Q: What does RS-DDH give for As4Be2GeSn (#82) (biaxial ε_∥ = -1%, (001) plane)?
A: The calculated E_gap is 1.13 eV.

Q: What does r2SCAN+rVV10 give for Re2N (P63/mmc)?
A: The calculated E_gap is 0.00 eV.

Task: estimate the DFT (r2SCAN) result for tetragonal scheelite BiVO4 (I41/a) (+2% uniaxial strain along [001], other dimensions held) (remark: without LO-TO splitting).
Answer: highest Γ-point phonon frequency 818 cm⁻¹
When unstrained BiVO4 (monoclinic, C2/c) is measured, the highest zone-centre phonon is 825 cm⁻¹ (powder, Raman spectroscopy).

Task: estimate the PET-MAD-S 1.6 (machine-learned potential) result for GeZn2 (#225).
Answer: heat of formation 0.06 eV per atom

Task: estimate the PET-OMat-S (machine-learned potential) result for GeRu6Sn2Zr3 (#71).
Answer: Hill-averaged shear modulus G_H 99.99 GPa, VRH-averaged elastic modulus E 255.7 GPa, highest Γ-point phonon frequency of the simulation cell 236.6 cm⁻¹, mixing enthalpy with respect to Fm-3m ZrRu2Sn and Fm-3m ZrRu2Ge 7.864 meV/atom, Poisson's ratio from the Hill-averaged bulk and shear moduli 0.278 and speed of sound (longitudinal, polycrystalline) 5.703 km s⁻¹

Task: estimate the DFT-PBEsol result for La2O5Se (#39) (at 4 GPa).
Answer: average high-frequency dielectric constant 4.266 and directionally averaged long-wavelength refractive index 2.066

Task: estimate the SevenNet-l3i5 (machine-learned potential) result for Be2CdSe5Zn2 (#160).
Answer: heat of formation -0.68 eV per atom

Q: What does DFT (LDA) give for GeSb2Sc2Te7 (#164) (+2% equibiaxial strain in (0001), other strain components zero)?
A: The ΔE vs. the undeformed cell is 6.624 meV/atom and the average in-plane stress (σ_xx + σ_yy)/2 (tensile > 0) is 1.821 GPa.

Q: What does DFT-PBEsol give for BeMg3Se2Te2 (#25)?
A: The volume per atom is 26.8 Å^3/atom.

Task: estimate the optB86b-vdW result for Al3In4N7 (#160).
Answer: average electron effective mass 0.10 m_e

Q: What does WC give for FeAu5 (Cmmm) (on the lattice of PdAu5)?
A: The net magnetization is 0.54 μB per atom.

Q: What does PBEsol0 give for InGa2Al2As5 (I-4m2)?
A: The calculated minimum vertical band gap is 2.133 eV.

Task: estimate the DFT (r2SCAN) result for Al2As3Ga2P (#38).
Answer: heat of formation -0.56 eV per atom

Q: What does r2SCAN+D3(BJ)-ATM give for BiNa2O4Y (#10) (at 5 GPa)?
A: The volume per atom is 13.5 Å^3/atom.

Task: estimate the r2SCAN+D3(BJ)-ATM result for AlVO4 (Fd-3m).
Answer: lowest q = 0 optical phonon frequency ν_opt (minus sign if imaginary) 154.0 cm⁻¹, average high-frequency dielectric constant 4.024, directionally averaged long-wavelength refractive index 2.006 and extraordinary minus ordinary refractive index 0.000

Q: What does hybrid DFT (HSE06) give for AlGaSe5 (I-4)?
A: The heat of formation is -0.54 eV per atom.

Task: estimate the r2SCAN+D3(BJ) result for BiIn3Se6 (#6) (remark: doubtful).
Answer: average electron effective mass 0.23 m_e

Q: What does r2SCAN+rVV10 give for RuRhZnSn (F-43m)?
A: The heat of formation is -0.35 eV per atom.

Task: estimate the DFT-PBEsol result for Bi2Ni (#12) (uniaxial strain ε = +1.6% along [001]).
Answer: volume per atom 23.1 Å^3/atom

Q: What does PET-OMat-S (machine-learned potential) give for γ-Ge3N4 (Fd-3m)?
A: The average κ_L at 300 K is 39.49 W/mK and the average lattice thermal conductivity of the isotopically pure crystal at 300 K is 42.83 W/mK.

Q: What does DFT (r2SCAN) give for Si7Sn (#35)?
A: The calculated minimum vertical band gap is 0.381 eV.

Q: What does DFT (r2SCAN) give for Ge3Y (#63) (uniaxial strain ε = -2% along [010])?
A: The longest Y–X distance (X = first-shell neighbor) is 3.224 angstrom and the mean ε_trans is 0.476 %.

Q: What does hybrid DFT (HSE06) give for Bi2Mn2Sr (#164) (remark: not the ground state; without LO-TO splitting)?
A: The highest Γ-point phonon frequency is 166 cm⁻¹.

Q: What does HISS give for VRuNi (P-6m2)?
A: The B_0 is 277 GPa.